DFT results

NbWMo2 [Cmm2], neutral W vacancy, 36-atom cell
functional: DFT-r2SCAN
N(E) within ~0.4 eV of EF: 0.605 states/eV per atom

NaBiO₂ (001) [No. 15], 4.8 Å slab
functional: DFT-HSE06
computed E_gap: 3.48 eV

CaAl₂Ge₂ [No. 164]
functional: DFT-PBEsol
N(E) within ~0.2 eV of EF: 0.122 states/eV per atom

Co₂HfSi₂ (100) [No. 139], 5.6 Å slab
functional: DFT-PBE
N(E) within ~0.2 eV of EF: 1.083 states/eV per atom

HfZr₂TiO₈ [No. 111], Y_Zr, 1 of 4 replaced
functional: DFT-PBE
total spin magnetic moment of the cell: 1 μB
highest spin moment of any atom: 0.102 μB

antimony triselenide [No. 62], atomically thin sheet, number of layers: 1
functional: HSE03
computed E_gap: 1.17 eV
lab value: bulk Sb2Se3 (Pnma): band gap 1.2 eV (300 K)

InGaSbBi [No. 160]
functional: DFT-PBEsol
cell length a: 4.527 angstrom
c: 22.42 angstrom

SiGe [Pmc21], neutral Si vacancy (next to 3 Ge and 1 Si), 24-atom cell
functional: MS2
remark: doubtful
total spin magnetic moment of the cell: 0.107 μB
highest spin moment of any atom: 0.006 μB

GaAl₃P₃As [No. 25], v_Al⁰ (site 3 of 3), 32-atom host supercell, chemical potentials taken from the elemental phases
functional: MACE-MPA-0 (machine-learned potential)
remark: doubtful: the cell, or its vacuum, may be too small for this result
defect formation energy: 3.80 eV

Li6ZnO4 [P42/nmc]
functional: DFT-PBE
cell length a: 6.569 angstrom
c: 4.679 angstrom

TiMoAl₄ (100) [No. 10], 12.2 Å slab
functional: DFT-PBE
E_surf: 1.62 J/m^2

PtCuAl₂ [No. 4]
functional: MACE-MPA-0 (machine-learned potential)
GH: 52.94 GPa
Young's modulus (Voigt–Reuss–Hill average): 142.6 GPa
Poisson's ratio νH in the Hill approximation: 0.347
longitudinal sound speed in the polycrystalline material: 4.954 km s⁻¹
polycrystalline transverse sound velocity: 2.399 km s⁻¹
θD^el: 332.2 K

AlCu [P-6m2], neutral Al vacancy, 36-atom cell, Cu-rich
functional: vdW-DF-C09
remark: doubtful: it includes the strain energy of another functional's geometry
defect formation energy: 0.62 eV

Ba4ZnCd3O4Se4 [Pm]
functional: DFT-PBE
calculated density: 5.602 g/cm³
nearest-neighbor distance averaged over all atoms: 2.389 angstrom
cell length a: 7.206 angstrom
b lattice parameter: 3.909 angstrom
c: 14.07 angstrom
lattice angle β of the conventional cell: 95.20 deg

FeCoN [Pmn21], (100) surface, 7.0 Å film
functional: PET-OMat-S (machine-learned potential)
E_surf: 1.63 J/m^2

Bi2Sb2S3Te3 [C2/m], sheet, 1 layer
functional: MACE-MPA-0+D3(BJ) (machine-learned potential)
heat of formation: -0.21 eV/atom

monoclinic molybdenum ditelluride, Cᵢ⁰, 24-atom host supercell, chemical potentials taken from the elemental phases
functional: rVV10
defect formation energy: 2.09 eV

CaF2-type AuIn₂ (111), 11.6 Å slab
functional: DFT-PBE
nearest-neighbor distance averaged over all atoms: 2.891 angstrom
z_max − z_min of the slab's atomic positions: 9.637 angstrom
shortest interatomic distance: 2.887 angstrom

ilmenite cobalt(II) titanate
functional: DFT-PBE
heat of formation: -2.08 eV/atom
lab value: formation enthalpy -1208 kJ/mol (298 K, Kubaschewski's thermochemical tables)

NaCu₄SO₃ [No. 156]
functional: MACE-MPA-0 (machine-learned potential)
compression modulus: 67 GPa

Y₂Sc₂InN₅ (110) [No. 107], 7.0 Å slab
functional: DFT-PBEsol
valence band maximum below the vacuum level: 3.50 eV

Ti₂N₂O [No. 36]
functional: DFT-PBEsol
compression modulus: 102 GPa

ScGaAl₂O₆ [No. 146]
functional: DFT-PBE
remark: doubtful
hole effective mass (harmonic mean over directions): 1.139 m₀

HfNi₄As₂, (001) thin film, thickness t ≈ 8 Å (ordered-cell indices), Pt substitution at the outermost Ni sites
functional: DFT-PBEsol
WF: 5.00 eV

WSiC2 [P3m1], (11-20) surface, 4.7 Å film
functional: DFT-PBE
WF: 4.42 eV

Zn2SeTe [P3m1]
functional: DFT-PBEsol
cell length a: 4.128 angstrom
c: 6.780 angstrom

ZrTa₂C₃ [No. 59], v_Zr⁰, periodic cell with 24 atoms
functional: DFT-r2SCAN
N(E) within ~0.4 eV of EF: 0.257 states/eV per atom

BiSb₃S₂Te₄, atomically thin sheet
functional: DFT-PBE
remark: doubtful
hole effective mass (harmonic mean over directions): 0.501 m₀

AgAlTe2 [I-42d]
functional: DFT-r2SCAN
hole effective mass (harmonic mean over directions): 0.311 m₀

Si₆GeSn₅ [No. 156], Mg_Sn (site 5 of 5), 1 of 15 replaced
functional: DFT-PBE
remark: doubtful
energy of substitution: 1.06 eV

rubidium auride [No. 221], v_Au⁰, 32-atom simulation cell, Rb-rich chemical potentials
functional: PBE+D4
remark: doubtful: it includes the strain energy of another functional's geometry
defect formation energy: -0.04 eV

gold diantimonide [No. 205], Pt_Au, 1 of 8 replaced
functional: DFT-r2SCAN
N(E) within ~0.4 eV of EF: 0.395 states/eV per atom